We ran r2SCAN on AgCuTlInTe4 (space group I-4) and found that its calculated electronic band gap is 0.00 eV.
When MoW3 intermetallic (space group Immm) is calculated with r2SCAN, the d_max from Mo to its first coordination shell is 2.740 Å.
We ran r2SCAN on SnHfGe2O7 (space group C2) and found that its average ε∞ is 4.135 and its n∞ (orientational average) is 2.034.
When MgScCu2 intermetallic (space group Fm-3m) (+2% biaxial strain parallel to (111)) is calculated with SevenNet-l3i5 (machine-learned potential) (remark: without LO-TO splitting), the highest phonon wavenumber at q = 0 (without LO–TO splitting) is 253 1/cm.
When Zr2VIn intermetallic (space group P4/mmm) is calculated with r2SCAN, the basal-plane ρλ is 9.466 10⁻¹⁶ Ω m² and the ρλ product along [001] is 39.09 10⁻¹⁶ Ω m².
We ran optB86b-vdW on Sr2Mg3Ga (space group R-3m) and found that its mean density of states in a window of roughly ±0.4 eV centred on EF is 0.683 states/eV per atom.
When magnesium zinc sulfide (MgZnS2) (space group P-4m2) (+2% biaxial strain parallel to (001)) is calculated with PBEsol, the calculated smallest direct gap is 2.396 eV.
When Hg4Se2STe (space group Amm2) is calculated with BEEF-vdW, the highest phonon frequency at q = 0 for the cell used in the calculation is 202.1 1/cm and the excess enthalpy over a mechanical mixture of Amm2 Hg4S3Te and Amm2 Hg4Se3Te is 4.202 meV atom⁻¹.
When MgTlO6I (space group P312) (P = 16 GPa) is calculated with LDA (remark: without LO-TO splitting), the highest phonon wavenumber at q = 0 (without LO–TO splitting) is 773 1/cm.
Experimentally, BiSeBr (Pnma) has a highest zone-centre phonon of 180 cm⁻¹ (film, Raman). When bismuth selenobromide (space group P21/m) (+3.38% [010]/[100] shear strain) is calculated with LDA (remark: without LO-TO splitting), the highest phonon wavenumber at q = 0 (without LO–TO splitting) is 185 1/cm.
We ran PET-OMat-S (machine-learned potential) on NiZn8 intermetallic (space group I4/mmm) (at the lattice parameters of NiAg8) (remark: without LO-TO splitting) and found that its highest phonon wavenumber at q = 0 (without LO–TO splitting) is 127 1/cm.
When Ni2InAuSn2 (space group P-4m2) (on the lattice of Cu2InAuSn2) is calculated with HSE06, the mean density of states in a window of roughly ±0.2 eV centred on EF is 0.436 states/eV per atom.
When full-Heusler MnCo2Sn (uniaxial [110] strain of -3%) is calculated with SevenNet-l3i5 (machine-learned potential), the lowest zone-centre optic mode frequency (negative when imaginary) is 122.5 1/cm.
We ran LDA on zirconium titanium telluride (ZrTiTe4) (space group P2/m) (uniaxial ε_[001] = -3%, ε⊥ = 0) (remark: doubtful) and found that its mean density of states in a window of roughly ±0.2 eV centred on EF is 0.383 states/eV per atom.
When Hf4CN (space group Cmmm) is calculated with AM05, the mean density of states in a window of roughly ±0.2 eV centred on EF is 0.483 states/eV per atom.
As measured, TeSbI (phase not stated) has an optical gap of 1.28 eV (in the basal plane, E perpendicular to c). When TeSbI (space group P3m1) is calculated with HSE06+D3(BJ), the calculated electronic band gap is 1.23 eV.
When Ir2RhNi intermetallic (space group I-4m2) is calculated with PET-OMat-S (machine-learned potential), the compression modulus is 286 GPa.
When BiSbTe3 (space group P21/m) is calculated with PBEsol, the V/N is 34.6 A^3/atom.
We ran PBEsol on KRbPdH2 (space group Cmcm) and found that its compression modulus is 17 GPa.
We ran PBEsol on barium palladium silicide (BaPd2Si) (space group R-3m) and found that its ρ(300 K) is 17.5 μΩ·cm.
When strontium calcium gold silicide (Sr2CaAu3Si6) (space group C2/m) is calculated with PBEsol, the V/N is 20.7 A^3/atom.
We ran r2SCAN on yttrium indium nitride (YIn4N5) (space group I-4m2) and found that its lowest zone-centre optic mode frequency (negative when imaginary) is 70.64 1/cm.
We ran r2SCAN on Hf4PtCu intermetallic (space group P4/mmm) and found that its mean density of states in a window of roughly ±0.2 eV centred on EF is 0.583 states/eV per atom, its ħω_p (directional average) is 3.642 eV, its ωp (basal plane) is 4.098 eV, its ωp ∥ c is 2.489 eV, its (ρλ)_avg over directions is 16.98 10⁻¹⁶ Ω m² and its basal-plane ρλ is 13.24 10⁻¹⁶ Ω m².
When palladium tin sulfide (PdSnS4) (space group C2/m) is calculated with r²SCAN+D3(BJ), the D_calc is 4.764 g/cm3, the mean distance to the closest neighbouring atom is 2.425 Å, the cell parameter a is 11.25 Å, the b is 3.603 Å, the c is 6.184 Å and the lattice angle β of the conventional cell is 100.7 degrees.
When In3Ga2P5 (space group R3m) is calculated with PBEsol, the V/N is 23.3 A^3/atom.
We ran r2SCAN on Zn3CdSSe2Te (space group P1) (+1.6% uniaxial strain along [001], other dimensions held) and found that its lowest zone-centre optic mode frequency (negative when imaginary) is 60.54 1/cm, its average ε∞ is 6.637 and its n∞ (orientational average) is 2.576.
Experimentally, LaS2 (phase not stated) has a formation enthalpy of -148.3 kcal/mol (298 K). When lanthanum disulfide (space group C2/m) is calculated with RPA@r²SCAN, the formation energy from the elements is -2.09 eV atom⁻¹.
We ran r²SCAN+rVV10 on MnPt5 (space group Cmmm) and found that its V/N is 14.9 A^3/atom.
When HgZn2Te3 (space group P3m1) (+1.2% shear strain between [1-100] and [11-20]) is calculated with PBEsol (remark: without LO-TO splitting), the highest phonon wavenumber at q = 0 (without LO–TO splitting) is 185 1/cm.
We ran r2SCAN on indium aluminum arsenide (In7AlAs8) (space group R3m) and found that its lowest zone-centre optic mode frequency (negative when imaginary) is 23.77 1/cm, its average lattice thermal conductivity at 300 K is 17.10 W/m·K, its κL perpendicular to c at 300 K is 18.48 W/m·K, its c-axis component of the lattice thermal conductivity tensor at 300 K is 14.36 W/m·K and its isotropic average of the lattice thermal conductivity tensor at 300 K in the absence of isotopic disorder is 17.13 W/m·K.
We ran r2SCAN on aluminum indium nitride (AlInN2) (space group P-4m2) (uniaxial [100] strain of +2%) and found that its strain energy Es is 3.612 meV atom⁻¹ and its longitudinal stress in uniaxial tension (+) or compression (−) is 4.458 GPa.
When SrCaAu2Zn intermetallic (space group Imm2) (uniaxial ε_[001] = +2%, ε⊥ = 0) is calculated with HSE06, the lowest zone-centre optic mode frequency (negative when imaginary) is 53.01 1/cm.